- Sc2Sb [P4/nmm]: DFT (PBEsol) volume 22 Å³ per atom; vs experiment: volume = 23.09 Å³/atom (293 K, diffraction)
- Mg4S3O5 [R3, no. 146]: HSE06+BSE binding energy of the lowest direct exciton 1.324 eV, energy of the lowest bright exciton 2.802 eV